Computed values

antiperovskite La3InC, neutral C-site vacancy (VC), 40-atom cell / PBE / D(E) averaged from about 0.4 eV below to about 0.4 eV above E_F 0.774 states/eV per atom
Fe2VN3 [P3m1, no. 156], Nb substituting for vanadium (Nb_V), 1 in 4 / LDA (remark: doubtful) / D(E) averaged from about 0.4 eV below to about 0.4 eV above E_F 0.730 states/eV per atom
zinc-blende SnGe, In substituting for Sn (InSn), 12.5% In / LDA / D(E) averaged from about 0.4 eV below to about 0.4 eV above E_F 0.172 states/eV per atom
Fe2Co4InSb [R-3m, no. 166], Hg substituting for In (HgIn), 1 in 4 / PBE (remark: doubtful) / D(E) averaged from about 0.4 eV below to about 0.4 eV above E_F 0.664 states/eV per atom / electron spin polarization in an energy window around E_F -44.78 %
TaCu [R-3m, no. 166], neutral Cu-on-Ta antisite defect (CuTa), 32-atom cell / PBE / D(E) averaged from about 0.4 eV below to about 0.4 eV above E_F 0.725 states/eV per atom
Ti4PtNi3Si4 [Pm, no. 6], neutral Si-site vacancy (VSi) (site 1 of 4), 24-atom cell / LDA / D(E) averaged from about 0.4 eV below to about 0.4 eV above E_F 0.708 states/eV per atom
Co2FeAl [P4/mmm, no. 123] / PBE / D(E) averaged from about 0.4 eV below to about 0.4 eV above E_F 0.440 states/eV per atom / electron spin polarization in an energy window around E_F -7.39 % / largest local spin magnetic moment μ_spin 2.805 μB; vs experiment: CoFe0.5Al0.5 (Pm-3m): ordered moment = 2.68 μB (film, 10 nm, for Fe, 300 K, XMCD sum rules)
In2NP [R3m, no. 160] / PBE / D(E) averaged from about 0.4 eV below to about 0.4 eV above E_F 0.107 states/eV per atom
HfNbAlC [P-3m1, no. 164], neutral Hf-site vacancy (VHf), 32-atom cell / PBE / D(E) averaged from about 0.4 eV below to about 0.4 eV above E_F 0.494 states/eV per atom
Sn2GeSi [R-3m, no. 166] / PBEsol / D(E) averaged from about 0.4 eV below to about 0.4 eV above E_F 0.151 states/eV per atom
CrNbO4 [I-4m2], N substituting for O (next to 1 Cr and 2 Nb), 5% N / PBEsol / D(E) averaged from about 0.4 eV below to about 0.4 eV above E_F 0.293 states/eV per atom / electron spin polarization in an energy window around E_F 95.14 % / total magnetization of the cell 13.99 μB / largest local spin magnetic moment μ_spin 2.605 μB
BiRuO3 [R3c, no. 161], P substituting for O (PO), 8.33% P / PBE / D(E) averaged from about 0.4 eV below to about 0.4 eV above E_F 0.594 states/eV per atom
CoNi3GeSi3 [Pm, no. 6] / PBEsol / D(E) averaged from about 0.4 eV below to about 0.4 eV above E_F 0.305 states/eV per atom
TaNbCN [P3m1, no. 156], neutral Ta-on-Nb antisite defect (TaNb), 36-atom cell / PBEsol / D(E) averaged from about 0.4 eV below to about 0.4 eV above E_F 0.556 states/eV per atom
AuCu3Sn4 [Cmce] / PBEsol (remark: doubtful) / D(E) averaged from about 0.4 eV below to about 0.4 eV above E_F 0.312 states/eV per atom
Y2Ti2GeSi [P4mm], Sn substituting for Ge, 1 in 4 / LDA / D(E) averaged from about 0.4 eV below to about 0.4 eV above E_F 1.068 states/eV per atom